First-principles data

Cu₂LaO₂ScTe₂ (No. 99); HSE06 hybrid DFT; softest optical mode frequency at q = 0 (negative if unstable): 36.93 cm^-1
ScSe (scandium selenide) (No. 194); r2SCAN meta-GGA; heat of formation: -1.82 eV/atom
intermetallic Ca₆MgCd₃In₂ (No. 107); r2SCAN meta-GGA (remark: without LO-TO splitting); highest Γ-point phonon frequency: 209 cm^-1
Nb2CuC (R-3m), on the lattice of Nb2AuC; r2SCAN meta-GGA; DOS within ~0.2 eV of EF: 0.602 states/eV per atom; mean Fermi velocity ⟨vF⟩: 3.945 10⁵ m/s
MgInBr2Cl (P4/mmm); SevenNet-0 (machine-learned potential); c44: 9.70 GPa; VRH Poisson's ratio: 0.325; polycrystalline longitudinal sound velocity: 3.353 km s⁻¹; transverse wave speed cT in a polycrystalline solid: 1.706 km s⁻¹; θD^el: 186.1 K
Al₄P₃ScSe₃ (No. 25); r2SCAN meta-GGA (remark: doubtful); static relative permittivity: 9.4
NiAuIn (Imma), +2% uniaxial strain along [010]; HISS+SOC; DOS within ~0.2 eV of EF: 0.327 states/eV per atom; strain energy: 1.569 meV/atom; uniaxial stress σ (positive in tension): 1.523 GPa
V5Al (Cmmm); MS-B86bl; heat of formation: -0.11 eV/atom
alpha-Ti (P63/mmc); TM; average volume per atom: 17.1 Å³/atom; vs observed: volume 17.64 Å³/atom (diffraction)
CdMgS2 (Pmn21), +1.2% uniaxial strain along [001]; r2SCAN meta-GGA; longest center-to-vertex distance in the S coordination polyhedron: 2.550 Å; average strain perpendicular to the loading direction: -0.497 %
Al₂B₃N₅ (No. 119), under 2.5 GPa; vdW-DF-C09; theoretical electronic band gap: 2.46 eV
Ni₄Sn₅Ge₃ (nickel tin germanide) (No. 215), uniaxial [001] strain of +2.4%, laterally clamped; r2SCAN meta-GGA; softest optical mode frequency at q = 0 (negative if unstable): 54.43 cm^-1
RbBiS₂ (rubidium bismuth sulfide) (No. 160); r2SCAN meta-GGA; heat of formation: -0.90 eV/atom
CuO (copper oxide) (No. 131); PET-OMAD-S (machine-learned potential); c44: 6.20 GPa; VRH Poisson's ratio: 0.445; vs observed: CuO (C2/c): Poisson's ratio 0.31 (polycrystal, measured elastic data extrapolated to full density)
intermetallic TaNbAl₄ (No. 216); DFT (PBEsol); unscreened plasma energy averaged over polarisation directions: 5.053 eV; direction-averaged ρλ: 10.29 10⁻¹⁶ Ω m²; VRH Poisson's ratio: 0.246; polycrystalline longitudinal sound velocity: 6.366 km s⁻¹; transverse wave speed cT in a polycrystalline solid: 3.696 km s⁻¹; θD^el: 489.4 K
SbInO3 (Pnma); HSE12; average volume per atom: 13.3 Å³/atom
CGeSi (No. 164); DFT (PBEsol); softest optical mode frequency at q = 0 (negative if unstable): 89.83 cm^-1
RbCO3 (R-3c), -3.6% biaxial strain in the (11-20) plane, other dimensions held; DFT (PBEsol) (remark: doubtful: the result may have an error that comes from the set-up or the analysis; without LO-TO splitting); highest Γ-point phonon frequency: 1444 cm^-1
Al2O3 (R3m), -1.2% biaxial strain in the (10-10) plane; PET-MAD-S 1.6+D3(BJ) (machine-learned potential); strain energy: 3.076 meV/atom; mean biaxial stress (tension positive): -4.620 GPa
intermetallic ZrRh₂Ni (No. 123); WC; DOS within ~0.2 eV of EF: 1.085 states/eV per atom; mean Fermi velocity ⟨vF⟩: 3.074 10⁵ m/s
intermetallic Au₄AgIn (No. 12), [001] axis strained uniaxially by -1.6%; DFT (PBEsol); softest optical mode frequency at q = 0 (negative if unstable): 52.80 cm^-1
AlAs₃In₃N (No. 160); rVV10 (remark: doubtful: it includes the strain energy of another functional's geometry); heat of formation: -0.14 eV/atom
Ca₂RuZnO₆ (calcium ruthenium zinc oxide) (No. 87), lattice fixed to that of Sr₂RuZnO₆; PBEsol+DMFT; largest local d moment surviving at long times in the paramagnet: 1.509 μB; maximum instantaneous local moment of a d shell: 2.136 μB
InAl3PSb3 (R3m), on the lattice of GaAl3PSb3; r2SCAN meta-GGA (remark: without LO-TO splitting); highest Γ-point phonon frequency: 444 cm^-1
intermetallic Ag₅Pt (No. 47); DFT-LDA; average volume per atom: 15.8 Å³/atom
BeCd₃SeTe₃ (No. 25); r2SCAN meta-GGA; average electron effective mass: 0.12 m_0
Ti₆O (titanium oxide) (No. 162); vdW-DF-C09; DOS within ~0.2 eV of EF: 0.728 states/eV per atom
BaZrP2O8 (P-3m1); DFT-LDA; theoretical direct gap Eg,dir: 4.090 eV
Li₂MgRb₂Se₄Zn (No. 21); r2SCAN+D3(BJ)-ATM; static relative permittivity: 8.5
Al₃As₄In₃N₂ (No. 156); DFT (PBEsol); compression modulus: 79 GPa
RbKZn2As2 (P-3m1), on the lattice of RbKZn2P2; HSE06 hybrid DFT; average distance from each atom to its closest neighbor: 2.760 Å; average distance from the As site to its 3 nearest neighbors: 2.368 Å
LaNiP (lanthanum nickel phosphide) (No. 109), lattice fixed to that of LaNiAs; DFT (PBEsol) (remark: without LO-TO splitting); highest Γ-point phonon frequency: 275 cm^-1